DFT results

Ba₂TiMnSe₆ (space group No. 164), +2.25% biaxial strain parallel to (0001), zero out-of-plane strain
functional: SevenNet-l3i5 (machine-learned potential)
remark: not the ground state; without LO-TO splitting
ω_max(Γ): 259 cm-1

hexagonal boron nitride, uniaxial strain ∥ [1-100]: +3.6%
functional: mTASK
theoretical Eg^dir: 6.563 eV
experimental value: BN (hexagonal (h-BN), P63/mmc): smallest direct gap = 6.45 eV (film, doped, 300 K, photocurrent excitation spectroscopy)

BaPdPt2O6 (space group Cmmm)
functional: r2SCAN+rVV10
electronic DOS in a window of about ±0.2 eV centered on the Fermi energy: 0.178 states/eV per atom

HgZn₄Te₅ (space group No. 119), pressurized to 2 GPa
functional: PBEsol
frequency of the lowest Γ-point optical mode (negative values denote imaginary frequencies): 21.81 cm-1

barium silicide (space group No. 191)
functional: PBEsol
V/N: 24 A^3/atom
experimental value: volume = 26.87 Å³/atom (diffraction)

PtNi₂Ge₃ (space group No. 123)
functional: PBEsol
electronic DOS in a window of about ±0.2 eV centered on the Fermi energy: 0.497 states/eV per atom

LaInSeS (space group No. 6), same cell size and shape as LaAlSeS
functional: LC-ωPBE+SOC
theoretical electronic band gap: 4.4 eV

3R-tungsten(IV) sulfide (space group No. 160), applied [11-20]–[0001] shear of +2.25%
functional: MACE-MPA-0+D3(BJ) (machine-learned potential)
frequency of the lowest Γ-point optical mode (negative values denote imaginary frequencies): 276.6 cm-1